CaNi5 [P6/mmm], spin polarisation off; r²SCAN; volume 13.2 Å³ per atom
NdMnIrSi2 [I-4m2]; r²SCAN; volume 17.1 Å³ per atom
reidite (ZrSiO4) [I41/a]; HSE06; volume 9.8 Å³ per atom [experiment: volume 9.81 Å³/atom (diffraction)]
MgPt4Ag [Cmmm]; r²SCAN; volume 15.6 Å³ per atom
Zr6Ni2N [C2/m]; GGA-PBEsol; volume 17.4 Å³ per atom
CaLaCrMoO6 [Pc]; HSE06; volume 11.8 Å³ per atom
YGaN2 [Pna2_1]; HSE06; volume 14.3 Å³ per atom
Ni5Be3 [Cmmm]; r²SCAN; volume 9.2 Å³ per atom